Calculated properties

formula, space group, system, theory, remark, calculated VBM–CBM gap [eV], lab value
Pd2AsTe, P-6m2, -, HSE06, -, 0.00, -
PtSnSe3, P1, ordered P1 structure, optPBE-vdW, doubtful: the gap is so narrow that the bands may be crossed or inverted, 0.02, -
Sc3AlO, Pm-3m, under biaxial strain of -1.5% in the (111) plane, r2SCAN-L, -, 0.00, -
Sb2Te3, P-3m1, uniaxial strain ε = +2% along [1-100], PBEsol+D3(BJ), -, 0.18, "unstrained Sb2Te3 (tetradymite, R-3m): band gap 0.3 eV (298 K)"
In6PAs5, C222, +1% biaxial strain in the (100) plane, r2SCAN, doubtful: the gap is so narrow that the bands may be crossed or inverted, 0.11, -
Y5Ga3N8, C222, -, mBJ, -, 2.01, -
AsS, P-3m1, -, HSE06+D3(BJ), -, 0.37, "AsS (realgar, P21/c): band gap 2.5 eV"
TiTa2Fe3, P4/mmm, -, r2SCAN, doubtful, 0.00, -
Li4Nb4SO7, Cm, -, HSE06, -, 2.15, -
FeNi7B4, Cmm2, +1.5% shear strain between [001] and [010], HSE12, -, 0.00, -
Fe2Sb3, R-3c, -, LDA, -, 0.00, -
CdI2-type HfSe2, -, -, r2SCANh, -, 1.30, band gap 1.13 eV (1T octahedral layered)
LaScH2ClI3, P3m1, -, HSE06+D3, -, 2.73, -
Re2VS4Te2, P3m1, -, rev-vdW-DF2, -, 0.00, -
Ga2Al4P5As, P3m1, under biaxial strain of -1.5% in the (0001) plane, HSE06, -, 1.89, -
LiCd2AlTe4, I-42m, -, HSE06, -, 2.39, -